Simulation summary

PBE gives a 2D sheet of CdSiSeTe<sub>2</sub> (remark: doubtful) a work function of 4.7 eV. PBE+D3(BJ) predicts that cubic HgTe has a volume of 36 Å³ per atom. Experiment gives it a volume of 33.50 Å³/atom (diffraction). PBE0@PBE predicts that CaMg<sub>2</sub>N<sub>2</sub> (space group P-3m1, no. 164) has a calculated smallest direct gap of 3.751 eV. Experiment gives CaMg2N2 (P-3m1) a band gap of 3.2 eV (trigonal P-3m1, powder, 300 K, diffuse reflectance). SevenNet-0 (machine-learned potential) gives Be<sub>12</sub>Ta (space group I4/mmm, no. 139) a formation energy of -0.2 eV per atom. PBEsol gives cubic perovskite AgTaO<sub>3</sub> ((001) in-plane biaxial strain of -2%) an energy relative to the unstrained cell of 17.50 meV/atom and a mean in-plane stress, positive in tension of -11.48 GPa. PBEsol gives Hf<sub>2</sub>GeO<sub>6</sub> (space group Immm, no. 71) a volume of 10 Å³ per atom. PBEsol predicts that Pt has a density of states within about 0.2 eV of the Fermi level of 1.792 states/eV per atom, a mean Fermi velocity of 4.248 10⁵ m/s, a shear modulus (Hill average) of 68.45 GPa, a Young's modulus (Hill average) of 190.0 GPa, an elastic constant C11 of 350.8 GPa and an elastic constant C12 of 249.6 GPa. As measured, Pt (Fm-3m) has a shear modulus of 61 GPa (polycrystal, 291 K, pure, cast), a Young's modulus of 172 GPa (293 K), a C11 of 346.7 GPa (cubic, single crystal) and a C12 of 245.8 GPa (single crystal, 300 K, inelastic X-ray scattering). PBE gives In<sub>4</sub>Te<sub>3</sub> (space group R-3m, no. 166) a volume of 32 Å³ per atom. As measured, In4Te3 (Pnnm) has a volume of 31.62 Å³/atom (diffraction). PBE gives La<sub>2</sub>MoSbSe<sub>2</sub> (space group P-4m2, no. 115) (at 1 gigapascals) a lattice constant a of 4.048 Å, a lattice constant c of 9.598 Å, a density of 6.900 g/cm³, a mean distance to the nearest neighbour of 2.944 Å, a shortest distance from Sb to its first shell of neighbours of 2.862 Å and a longest distance from Sb to its first shell of neighbours of 2.862 Å. PBEsol gives LaScAl<sub>2</sub>O<sub>6</sub> (space group P2<sub>1</sub>/c, no. 14) a density of 4.532 g/cm³, a mean distance to the nearest neighbour of 1.838 Å, a lattice constant a of 5.169 Å, a lattice constant b of 5.241 Å, a lattice constant c of 10.13 Å and a β of the conventional cell of 116.9 °. PBEsol gives a 2D sheet of MoW<sub>2</sub>S<sub>3</sub>Se<sub>3</sub> a formation energy of -0.8 eV per atom. PBEsol predicts that HfN (space group P63/mmc) (-1% biaxial strain in the (0001) plane) has a density of states within about 0.2 eV of the Fermi level of 0.269 states/eV per atom. GW (G0W0 from PBE) gives CdI2-type HfS<sub>2</sub> (applied [1-100]–[0001] shear of +2.25%) a calculated smallest direct gap of 2.795 eV. HSE06 predicts that Ba<sub>3</sub>SnTi<sub>2</sub>O<sub>9</sub> (space group P4/mmm, no. 123) (at 15 gigapascals) has a calculated band gap of 3.4 eV. SevenNet-l3i5 (machine-learned potential) predicts that CaCdMo<sub>2</sub>O<sub>8</sub> (space group I-4, no. 82) ((100) in-plane biaxial strain of -0.5%) has a volume of 13 Å³ per atom. AM05 predicts that Pt<sub>3</sub>Pd<sub>3</sub>Sb<sub>2</sub> (space group I-4m2, no. 119) (remark: doubtful: it includes the strain energy of another functional's geometry) has a formation energy of -0.3 eV per atom. LDA predicts that RbNaH<sub>2</sub>O<sub>2</sub> (space group Pm, no. 6) ((001) in-plane biaxial strain of +1%) has a calculated smallest direct gap of 2.312 eV. SevenNet-0+D3(BJ) (machine-learned potential) predicts that Cd<sub>2</sub>MnZnTe<sub>4</sub> (space group Cm, no. 8) has a volume of 32 Å³ per atom. SevenNet-0 (machine-learned potential) gives NbNi<sub>4</sub> (space group I4/m, no. 87) a volume of 12 Å³ per atom. HSE03 predicts that ScInBi<sub>2</sub>O<sub>6</sub> (space group R3, no. 146) (applied [0001]–[11-20] shear of +4.5%) has a calculated band gap of 3.9 eV. PBE+D3(BJ) gives W<sub>3</sub>VS<sub>4</sub>Te<sub>4</sub> (space group P3m1, no. 156) a density of 8.492 g/cm³, a mean distance to the nearest neighbour of 2.504 Å, a lattice constant a of 3.320 Å, a lattice constant c of 25.42 Å and a mean distance from the V site to its 3 nearest neighbours of 2.337 Å. PET-OMat-S (machine-learned potential) predicts that CdMnSSe (space group Cm, no. 8) (applied [010]–[001] shear of +2.4%) (remark: doubtful) has an energy relative to the unstrained cell of 0.594 meV/atom and a shear stress of 0.290 GPa. LDA gives RbFePBr (space group Cc) (+3% uniaxial strain along [001], other dimensions held) (remark: doubtful) a calculated band gap of 0.0 eV. MACE-MPA-0 (machine-learned potential) gives ZrOS (space group P2<sub>1</sub>3, no. 198) a bulk modulus of 140 GPa. PBEsol gives orthorhombic BiF4K (space group Cmmm, no. 65) (remark: doubtful) an electron effective mass of 1.11 electron masses. HSE06@PBE gives CaMg<sub>2</sub>Bi<sub>2</sub> (space group P-3m1, no. 164) a calculated band gap of 1.2 eV. r2SCAN gives post-perovskite CaIrO<sub>3</sub> a density of states within about 0.2 eV of the Fermi level of 0.628 states/eV per atom. LDA predicts that a sheet of InSbSeTe2 (+0.5% biaxial strain in its plane) (remark: doubtful) has an ionization energy of 5.6 eV. PBEsol predicts that BaMgFeH6 (space group F-43m) has a volume of 10 Å³ per atom. CHGNet 0.3.0 (machine-learned potential) gives CdZnSi<sub>2</sub>O<sub>6</sub> (space group R3, no. 146) (ε_[1-100] = +3%, uniaxial) an energy relative to the unstrained cell of 6.413 meV/atom and a uniaxial stress, positive in tension of 6.389 GPa. PBEsol gives CeHf3Si4 (space group Pm) (+1% uniaxial strain along [100]) a volume of 18 Å³ per atom. r2SCAN predicts that PtBiSb (space group R3, no. 146) ((0001) in-plane biaxial strain of -1.5%) has a calculated band gap of 0.0 eV.